Computed values

According to MACE-MPA-0 (machine-learned potential), IrCo<sub>3</sub> (space group Imm2) (under biaxial strain of +1.6% in the (001) plane, other dimensions fixed) has a strain-induced change in total energy of 10.12 meV atom⁻¹ and an average in-plane stress (tensile positive) of 8.083 GPa. According to HSE06+D3, CH<sub>7</sub>P<sub>7</sub>O<sub>4</sub> (space group Pc) ((100)-plane biaxial strain: -1%) has a mean atomic volume of 14.5 Å³/atom. At the MACE-MPA-0 (machine-learned potential) level, TiIrSi (space group P-62m) shows a ΔH<sub>f</sub> of -0.95 eV per atom. At the r2SCAN level, Sc<sub>2</sub>Cu<sub>6</sub>Ge (space group C2/m) (uniaxial strain ε = -1.5% along [100]) (remark: doubtful) shows a strain-induced change in total energy of 1.723 meV atom⁻¹. At the PBEsol level, In2AlGaP2As2 (space group Cmm2) shows a calculated band gap of 0.64 eV. At the r2SCAN level, SrCuSF (space group P4/nmm) (uniaxial strain ε = -1.2% along [001]) shows a calculated band gap of 2.09 eV. Measurements on unstrained SrCuSF (P4/nmm) find a band gap of 3.1 eV. According to vdW-DF-cx, Pt<sub>7</sub>Ni<sub>4</sub> (space group P-1) has a total magnetic moment per atom of 0.42 μ_B/atom. According to PBEsol, IrSnTe<sub>4</sub> (space group P2/m) (P2/m chemical order, 67% hetero-pairs) has a mean atomic volume of 26.6 Å³/atom.